DFT results

tetragonal Ba2HfO4 (I4/mmm, #139) by DFT-r2SCAN => mean atomic volume 16.7 Å³/atom
In4Se2S3 (C2/m) by r2SCAN+rVV10 => mean atomic volume 23.1 Å³/atom
orthorhombic Mo3NiB3 (Cmcm, #63) by DFT-r2SCAN => mean atomic volume 10.2 Å³/atom
hexagonal Ti3GeN2 (P63/mmc, #194) by DFT-r2SCAN => mean atomic volume 11.6 Å³/atom
rhombohedral Sn2AsTe (R-3m, #166) by DFT-r2SCAN => mean atomic volume 27.5 Å³/atom
cubic Ag3Ge2Si3P6 (I-43m, #217) by DFT-r2SCAN => mean atomic volume 19.0 Å³/atom
tetragonal NaLaMn2As2O (P4/nmm, #129) by DFT-r2SCAN => mean atomic volume 19.7 Å³/atom
monoclinic LiCaCuSiS4 (P21/c, #14) by DFT-r2SCAN => mean atomic volume 19.8 Å³/atom
tetragonal Ti4Ru3 (I4/mmm, #139) by DFT-r2SCAN => mean atomic volume 14.7 Å³/atom
Ag3TeSe2 (Imm2) by DFT-PBEsol => mean atomic volume 24.4 Å³/atom
rhombohedral (S12)(CO2) (R-3m, #166) by HSE06+D3 => mean atomic volume 24.5 Å³/atom
rhombohedral CaBi6S4 (R-3m, #166) by DFT-r2SCAN => mean atomic volume 31.2 Å³/atom
Mo3O6F2 (P2/m), no spin by DFT-r2SCAN => mean atomic volume 13.6 Å³/atom
hexagonal CuAlSi (P63/mmc, #194) by DFT-r2SCAN => mean atomic volume 13.9 Å³/atom
tetragonal Sn4S5 (I4/m, #87) by DFT-r2SCAN => mean atomic volume 24.4 Å³/atom
IrCuSb (P63/mmc) by r2SCAN+rVV10 => mean atomic volume 15.7 Å³/atom
Ba2CuAu (P63/mmc) by DFT-r2SCAN => mean atomic volume 38.3 Å³/atom
tetragonal AcSbTe (P4/nmm, #129) by r2SCAN+rVV10 => mean atomic volume 33.8 Å³/atom
tetragonal YRhC (P42/mmc, #131) by DFT-r2SCAN => mean atomic volume 16.5 Å³/atom
K2SnNb3O9 (Pmm2) by DFT-r2SCAN => mean atomic volume 13.1 Å³/atom
tetragonal TaCu3Po4 (P-42m, #111) by DFT-r2SCAN => mean atomic volume 28.9 Å³/atom
Pr3HfSb5 (P63/mcm) by DFT-r2SCAN => mean atomic volume 28.1 Å³/atom
CaSO4 (Pmn21) by r2SCAN+rVV10 => mean atomic volume 12.6 Å³/atom; vs experimental value: CaSO4 (Cmcm): volume 12.72 Å³/atom (diffraction)
cubic tin dioxide (Pa-3, #205) by DFT-HSE06 => mean atomic volume 11.0 Å³/atom; vs experimental value: SnO2 (P42/mnm): volume 11.92 Å³/atom (diffraction)